Computed values

Compound & Symmetry & Case & Method & Remark & Calculated band gap [eV] & measured \\
\hline
ScLa2 & C2/c & - & HSE & - & 0.00 & - \\
WMo2Pt & P42/mmc & on the lattice of TiMo2Pt & r2SCAN+D3(BJ)-ATM+SOC & - & 0.00 & - \\
InGa4As2Sb3 & Imm2 & (001) biaxial strain, ε = +2% & TASK & - & 0.48 & - \\
Cs2AgAuTiS4 & C222 & at 0.5 GPa & HISS+SOC & - & 2.36 & - \\
PtB & Pnma & - & HSE & - & 0.00 & - \\
In3GaAs3Sb & Pm & - & HSE & - & 0.00 & - \\
NaIrS2 & R-3m & lattice fixed to that of AgIrS2 & HSE & - & 1.55 & - \\
InAl3AsSb3 & Cm & (001) biaxial strain, ε = +3% & DFT-LDA & doubtful: the gap is so narrow that the bands may be crossed or inverted & 0.03 & - \\
Zr2NbTiSi4 & Pm & - & SCAN & - & 0.00 & - \\
Sc6ZnGeN8 & P-42m & - & GW (G0W0@HSE06) & - & 3.13 & - \\
Sr2ZnO2Br2 & C2/m & (100) biaxial strain, ε = -0.5% & MGGAC & - & 4.76 & - \\
bct Si & I4/mmm & -0.75% [001] uniaxial strain & EV93 & - & 0.55 & unstrained Si (diamond cubic, Fd-3m): band gap 1.1 eV \\
Zr2CrN & R-3m & - & r2SCAN-L & - & 0.00 & - \\
In2Ga3P4Sb & R3m & (0001) biaxial strain, ε = -1.6% & PBE0 & - & 1.02 & - \\
Hf3TiC4 & Pmmm & - & HSE & - & 0.00 & - \\
LaBN2 & R-3m & (10-10) biaxial strain, ε = -1.5% & M08-HX & - & 5.38 & - \\
YMo2B6 & P6/mmm & - & OFR2 & - & 0.00 & - \\
SnSi4C & Cm & - & HSE & - & 0.45 & - \\
Ni2In-type Mg2Sn & - & - & r²SCAN & - & 0.00 & Mg2Sn (antifluorite, Fm-3m): band gap 0.21 eV (298 K) \\
RbCdAsF6 & P312 & - & HSE & - & 5.62 & - \\
sinoite (Si2N2O) & - & (001) biaxial strain, ε = +3% & r²SCAN & - & 5.21 & - \\
Al2Se3 & Cc & -1% biaxial strain in the (001) plane & HISS & - & 3.47 & unstrained Al2Se3 (Cc): band gap 3.1 eV \\
SrSeO4 & I4_1/a & - & B1WC & - & 5.51 & - \\
Ti4ZnInN2 & P-6m2 & -3% [1-100] uniaxial strain & HSE & - & 0.00 & - \\
TiSiO4 & C2221 & - & GGA-PBEsol & - & 4.14 & - \\
LiCl & P6_3/mmc & - & HSEsol+SOC & - & 6.88 & LiCl (NaCl structure, Fm-3m): band gap 9.4 eV \\
SrMgC2O6 & R-3 & - & HSE & - & 7.04 & - \\
MgHf3C4 & Pm-3m & - & GGA-PBEsol & - & 0.00 & - \\
Sr3Sc2O5Se & P4/mmm & on the lattice of Sr3Sc2O5Te & HSE & - & 3.82 & - \\
Tl2ZrF6 & P-3m1 & - & HSE & - & 6.04 & - \\
ScTiP2 & P4/mmm & - & HSE & - & 0.00 & - \\
BaAu2P4 & Fddd & (010) biaxial strain, ε = +2% & HSE & - & 0.68 & - \\